Computed values

* MgZn2SeTe2 (Imm2), (100) slab, 8.5 Å thick layer: PET-OMAD-S (machine-learned potential) γ_surf 0.30 J m⁻²
* BaCd2Sb2 (P-3m1), neutral Sb vacancy, 30-atom host supercell, chemical potentials taken from the elemental phases: GGA-PBEsol E_f 2.05 eV
* ordered In0.75Ga0.25P (R3m), Cd-on-In substitution (site 1 of 3), 1 out of 12: PBEsol+D3 calculated width of the largest electronic gap close to EF 0.374 eV, calculated ε(lowest unoccupied) − ε(highest occupied) 0.000 eV; vs measured: In0.75Ga0.25P (P63mc): band gap = 1.6 eV (nanostructure, 10 K, photoluminescence assigned to band-to-band emission)
* TiNbN2 (I4_1/amd), (001) slab, 4.3 Å thick layer: GGA-PBE E_vac − EF 2.52 eV
* 3C-SiC (F-43m): PBE0@PBE calculated lowest direct bandgap 6.415 eV; vs measured: smallest direct gap = 6.0 eV (3C, 298 K)
* HfSn2S4Se2 (Cm): GLLB-SC calculated bandgap energy 1.12 eV
* CoPtSi2 (P2_1), (001) slab, 14.1 Å thick layer: GGA-PBE E_vac − EF 4.96 eV
* S (Cmmm), (001) slab, 12.9 Å thick layer: PBE+D3(BJ) γ_surf 0.37 J m⁻²
* CoCuSi2 (Pmn2_1), (100) slab, 10.2 Å thick layer: rSCAN E_vac − EF 4.71 eV
* ordered AlP0.5As0.5 (R3m), (11-20) slab, 11.9 Å thick layer: PBE+D3 ionization energy 5.48 eV
* PbS (R3m): GGA-PBEsol cell length a 16.70 Å, c-axis lattice parameter 10.22 Å
* SnSSe (P6_3mc), 2D sheet, 4 monolayers: r2SCAN+D3(BJ) calculated bandgap energy 0.72 eV; vs measured: SnSSe (alloy, P-3m1): band gap = 1.59 eV (nanostructure, diffuse reflectance)
* ordered AlP0.25Sb0.75 (Pmm2): HSE06@PBE calculated bandgap energy 1.19 eV
* C14 YOs2, (10-10) slab, 13.6 Å thick layer: GGA-PBEsol γ_surf 2.36 J m⁻²
* La2Si3O9 (P6_3/m): LDA E_form -3.46 eV atom⁻¹
* LiSbTe2 (P-3m1), (10-10) slab, 14.8 Å thick layer: GGA-PBEsol γ_surf 0.34 J m⁻²
* NbMoS2Se2 (P3m1), W-on-Mo substitution, 1 out of 4: r2SCAN+D3(BJ) energy of substitution 0.30 eV
* MgO (Fm-3m), (110) surface, 4.5 Å film: GGA-PBE γ_surf 2.27 J m⁻²; vs measured: MgO (Fm-3m): mean surface energy = 1.2 J/m² (approximate)
* YScTa2O8 (P2): GGA-PBE (remark: doubtful: it includes the strain energy of another functional's geometry) E_form -3.19 eV atom⁻¹
* ordered Hf0.5Zr0.5SSe (Pm), Sb-on-Se substitution (next to 2 Hf and 1 Zr), 1 out of 8: PBE+D3(BJ) cell length a 5.898 Å, lattice constant b 3.665 Å, c-axis lattice parameter 6.341 Å, mean dopant–neighbour distance over the 3 closest atoms 2.910 Å, relative change in volume per atom -0.482 %
* zeta′-Au5Sn, Pd-on-Au substitution (next to 10 Au and 2 Sn), 5% Pd-doped: r²SCAN DOS near EF (about ±0.4 eV) 0.284 states/eV per atom
* 1H-CaAlSi, (11-20) slab, 6.3 Å thick layer: GGA-PBEsol (remark: doubtful: it includes the strain energy of another functional's geometry) γ_surf 1.14 J m⁻²
* ordered ThNBr0.5Cl0.5 (P2_1/m), S-on-Br substitution, 1 out of 4: GGA-PBEsol energy of substitution 1.95 eV
* CaMg2Bi2 (P-3m1), (0001) slab, 15.2 Å thick layer: PBEsol+D3(BJ) ionization energy 3.81 eV